compound	space group	system	functional	result
Ba3SrZr4O11Te	P4/nmm	-	r²SCAN	total magnetic moment per atom 0.0 μ_B/atom
SrTaO$_3$	Pnma, no. 62	-	r²SCAN	bulk elastic modulus 182 GPa
PrPtSi	I4$_1$md, no. 109	-	r²SCAN	E$_f$ -1.2 eV atom⁻¹
Lu$_3$CuSiSe$_7$	P6$_3$, no. 173	As replacing Se (As$_{\mathrm{Se}}$)	the study of a defect (r2SCAN, against HSE06's band edges)	defect formation energy (DFE) with E$_F$ at the center of the band gap, under defect-favoring growth conditions 0.85 eV
In3GaP4	P-4m2	(001) surface	r2SCAN+rVV10	E$_{surf}$ 1.1 J m⁻²
Ba4Ga8Ge15	I-42m	(001) surface	r²SCAN	E$_{surf}$ 0.9 J m⁻²
TiNiSi-type NbOsSi (0 1 2) surface	-	-	r²SCAN	work function Φ 4.4 eV
calcium thorium phosphate	P2$_1$, no. 4	ion: Mn2+, site: Ca	a hybrid's calculation of manganese's light (HSE06 ΔSCF on r2SCAN+U's structure, scaled to measurement)	Mn²⁺ emission energy 2.28 eV
Pt2CuIn	P4/mmm	-	HSE06	volume 15 Å3/atom
ZnAl$_2$GeN$_4$	I-4, no. 82	-	r²SCAN	crystallographic density D$_x$ 4.75 g cm⁻³; energy above the convex hull of competing phases 22 meV atom⁻¹; cohesive energy per atom 4.92 eV atom⁻¹
Tl$_3$BaCdTa$_3$O$_{14}$	R-3m, no. 166	-	r2SCAN+rVV10	calculated smallest direct band-gap energy E$_g$,dir 1.36 eV
ScGa$_3$Al$_2$ (1 0 0) surface	P4/mmm, no. 123	-	r²SCAN	E$_{surf}$ 0.9 J m⁻²
cryolite-type Na$_3$ScCl$_6$	-	-	r2SCAN+rVV10	G-modulus 14 GPa; Young's modulus E 35 GPa
KLi$_2$VSi$_4$O$_{12}$	C2, no. 5	-	r²SCAN	volume 12 Å3/atom
Ba$_2$Ca(BO$_3$)$_2$	C2/m, no. 12	-	PBE0	calculated smallest direct band-gap energy E$_g$,dir 6.59 eV; crystallographic density D$_x$ 4.70 g cm⁻³
PbLa2ZrO7	Imma	-	r²SCAN	E$_f$ -3.1 eV atom⁻¹